Calculations on As2CaNi4 (P42/mnm) with r2SCAN yield an E_f of -0.54 eV atom⁻¹.

With r²SCAN+rVV10, we obtain for an AsCd3Te2(100) slab (Cmc21) a specific surface energy of 0.38 J m-2.

As measured, CaO (NaCl structure, Fm-3m) has a smallest direct gap of 6.88 eV (2 K, at X). As measured, CaO (lime, cubic, Fm-3m) has a density of 3.32 g/cm³. Calculations on CaO (P63/mmc) with HSEsol yield a computed smallest direct gap of 4.55 eV, a ρ of 2.92 g/cc and an E_hull (compound itself excluded from the hull) of 99 meV/atom.

With r2SCAN, we obtain for rock-salt ThC (Fm-3m) a net magnetization of 0.00 Bohr magnetons per atom.

Calculations on As3Cs2Na3SeW (P21/c) with HSE06 yield a computed smallest direct gap of 1.29 eV and a bandgap calculated with spin–orbit coupling (SOC) of 1.28 eV.

With r2SCAN, we obtain for Ni2Si3 (P63/mmc) a V/N of 12.8 Å³ per atom.

Experimentally, BaCl2 (Fm-3m) has a volume of 32.95 Å³/atom (diffraction). Calculations on cubic BaCl2 (Fm-3m) with r²SCAN+rVV10 yield a V/N of 32.3 Å³ per atom.

With r²SCAN+D4, we obtain for HN2O2PRa2 (P212121) a computed band gap of 3.41 eV.

Calculations on MnN (P4/mmm) with r²SCAN+U yield a rigidity modulus of 59 GPa and a Young's modulus E of 146 GPa.

With r²SCAN+rVV10, we obtain for MgO6PbTe (P-31c) a bulk modulus of 122 GPa.

Calculations on Ga7Ir8Ru8SiTi8 (F-43m) with r2SCAN yield a V/N of 13.9 Å³ per atom.

With r2SCAN, we obtain for Ni4Pt2Ta3 (I4/mmm) a ρ of 15.27 g/cc, a cohesive energy Ec of 6.44 eV atom⁻¹ and an electronic DOS g(EF) of 0.378 per eV per atom.

Calculations on Ac2Hf2O7 (Fd-3m) with r2SCAN yield a rigidity modulus of 89 GPa and a Young's modulus E of 227 GPa.

With r2SCAN, we obtain for Al2C3Ta4 (P-3m1) a V/N of 13.4 Å³ per atom.

With r²SCAN+rVV10, we obtain for Ca2Cl2FI2Li (P-1) a V/N of 31.4 Å³ per atom.

Calculations on ClLi6O5V (F-43m) (ion: Li, by: vacancy, directions: 3) with a search for hops corrected in HSE06 (with a learned potential, which alone relaxed some or all structures) yield a HSE06 hybrid-functional 3D percolation barrier for lithium vacancy hopping of 0.28 eV.

Calculations on Al3Co2Ni (P-3m1) with r2SCAN yield a ρ of 6.15 g/cc, an E_hull (compound itself excluded from the hull) of 5 meV/atom, a cohesive energy Ec of 4.73 eV atom⁻¹ and an electronic DOS g(EF) of 0.28 per eV per atom.

Calculations on Au20Co18Ge3 (P-3) with r2SCAN yield an E_f of 0.05 eV atom⁻¹.

With HSE06+D3, we obtain for B2ClF11Hg3 (R-3) a computed smallest direct gap of 3.90 eV, a bandgap calculated with spin–orbit coupling (SOC) of 3.84 eV, a ρ of 5.91 g/cc and an E_hull (compound itself excluded from the hull) of -3 meV/atom.

Calculations on a CuIrLiZn3(11-20) slab (P3m1) with r2SCAN yield an electron work function of 4.23 eV.

With r2SCAN, we obtain for Sc2SiTe (R-3m) a rigidity modulus of 44 GPa and a Young's modulus E of 110 GPa.

Calculations on O7OsY3 (Cmcm) (ion: O, by: vacancy, directions: 1) with a learned potential (on structures that it relaxed and DFT didn't) yield an Em(V_O) along the lowest-barrier path (MLIP) of 1.04 eV.

Calculations on Dy2H2N (P-3m1) (face: (0 0 1)) with r²SCAN+rVV10 yield a relative area of the {0001} form in the equilibrium morphology of 29 %.

With r2SCAN, we obtain for H2LiO4V (P21) a bulk modulus of 23 GPa.

With HSE06, we obtain for Ba3O7Sn2 (I4/mmm) a computed band gap of 3.54 eV.

With DD-RSH-CAM with spin-orbit coupling, we obtain for MgGeP2 (I-42d) a computed DD-RSH-CAM minimum direct gap minus fundamental gap of 0.00 eV.

With derived from a search for surface states (r²SCAN), we obtain for HMgP (Ama2) (remark: may differ on a face or cut of like energy; a learned potential puts a cut that couldn't be used 0.07 J/m² lower) a semilocal Eg(surface)/Eg(bulk) of 100 %.

Calculations on Re3RuTi5 (I4mm) with r2SCAN (remark: the magnetic order is undecided) yield a maximum local magnetic moment of 0.53 μB, a spontaneous magnetization of 0.11 T, an absolute spin polarisation at the Fermi level of 8 % and an energy of the lowest non-ferromagnetic order relative to the ferromagnetic state of 1 meV per magnetic atom.

With r2SCAN, we obtain for Ho3Ni6Ga2 (Im-3m) a bulk modulus of 114 GPa.

With r2SCAN, we obtain for ZrTaSi2AsSe (P4/nmm) a V/N of 17.8 Å³ per atom.

Calculations on HIn12Rh4 (Cmmm) (without spin polarization) with r²SCAN+rVV10 yield a ρ of 8.28 g/cc, a cohesive energy Ec of 3.66 eV atom⁻¹ and an electronic DOS g(EF) of 0.274 per eV per atom.

Calculations on a CaN2Zr(100) slab (I41/amd) with r2SCAN yield a specific surface energy of 0.86 J m-2.